crystal  space group  system  experiment  theory  remark  volume [Å³ per atom]
breithauptite (NiSb)  P63/mmc  -  volume 17.28 Å³/atom (diffraction)  PBEsol  -  17
PbTiO2S  Amm2  at 8 GPa  -  CHGNet 0.3.0 (machine-learned potential)  -  15
In3Ga2PAs4  Imm2  -  -  PBE  -  27
Hf6Mn16Ge7  Fm-3m  -  -  PBE  -  14
rhombohedral ordered In0.25Ga0.75P  R3m  ε_biax = -1.5% in the (0001) plane  -  PET-OMAD-S (machine-learned potential)  -  21
CsVF5  Pmc21  -  -  PBE+U  -  19
rhombohedral ordered In1.5Ga0.5S3  R3  ε_biax = -3% in the (0001) plane  -  PBEsol  -  20
tetragonal PdW6Zn  P4/mmm  -  -  PET-OMAD-S (machine-learned potential)  -  15
rhombohedral C2GeSi2  R3m  P = 1 GPa  -  rev-vdW-DF2  -  13
hexagonal Na2O4VZn  P-6m2  -  -  PW91  -  13
In8P3As5  Pm  Pm order with 46% unlike pairs  -  SevenNet-0 (machine-learned potential)  -  28
GeSc2Te4  I-4m2  -  -  PET-OMAD-S (machine-learned potential)  -  28
rock-salt ClLi  -  ε_biax = +2% in the (111) plane  unstrained ClLi (Fm-3m): volume 17.00 Å³/atom (diffraction)  SevenNet-0 (machine-learned potential)  -  17
post-perovskite CaIrO3  -  P = 8 GPa  CaIrO3 (Cmcm) at ambient pressure: volume 11.31 Å³/atom (205 K, diffraction)  PBE  -  11
monoclinic Au3F6Li2  C2/m  -  -  optB88-vdW  doubtful: it relaxed to a cell whose proportions differ from the given one's by over 8%  13
trigonal MgO6Zn5  P3m1  -3% [1-100] uniaxial strain  -  rigid-ion Morse (force field)  -  12
1T-PdSe2  -  P = 3 GPa  PdSe2 (Pbca) at ambient pressure: volume 21.20 Å³/atom (diffraction)  PET-MAD-S 1.6 (machine-learned potential)  -  19
orthorhombic O3Te3W2  Cmmm  -  -  PBEsol  -  23
TaVMoO8  Cm  at 10 GPa  -  MACE-MPA-0 (machine-learned potential)  -  13
YTiGe  P4/nmm  -2.4% biaxial strain in the (001) plane  unstrained YTiGe (P4/nmm): volume 20.85 Å³/atom (diffraction)  PBEsol  -  20
trigonal MoSeTe3W  P3m1  ε_biax = -0.8% in the (0001) plane  -  rev-vdW-DF2  -  24
monoclinic ordered Sn0.125Si0.875C  Cm  -  -  r2SCAN  -  11
TaNbC2  P-6m2  -  -  PBEsol  -  11
orthorhombic ordered Hf0.5Zr0.5O2  P21212  -  -  PET-OMat-S (machine-learned potential)  -  13